compound & symmetry & system & theory & result & experiment \\
\hline
Ag$_{3}$PS$_{4}$ (silver orthothiophosphate) & Pmn2$_{1}$, No. 31 & - & r²SCAN+D3(BJ) & theoretical smallest direct gap 1.656 eV & band gap 2.43 eV (powder, diffuse reflectance) \\
Mg$_{4}$Ca$_{2}$SSe$_{5}$ & P$\bar{1}$, No. 2 & - & HLE17 & hole mass (harmonic mean over directions) 0.523 m_e & - \\
AlMoTi$_{2}$N$_{2}$ & Imm2, No. 44 & at a pressure of 12 GPa & r²SCAN+SOC & density of states within about 0.2 eV of the Fermi level 0.608 states/eV per atom & - \\
Sr3Cu2O5 & Immm & - & DFT (PBEsol) & formation energy -2.01 eV/atom & - \\
Zn$_{3}$MgS$_{3}$Se & Amm2, No. 38 & (001) in-plane biaxial strain of -2% & DFT (r2SCAN) & volume 20.8 Å³/atom & - \\
Al$_{2}$S$_{2}$BrI & Pmm2, No. 25 & - & DSH+SOC & theoretical smallest direct gap 3.290 eV & - \\
Ga3TeSe2 & Cm & +1% biaxial strain in the (001) plane & r²SCAN+D3(BJ) & lowest optical phonon at the zone centre (negative if imaginary) 50.67 cm⁻¹ & - \\
BiLaNa$_{2}$Te$_{4}$ & P2/m, No. 10 & - & DFT (r2SCAN) & hole mass (harmonic mean over directions) 0.414 m_e & - \\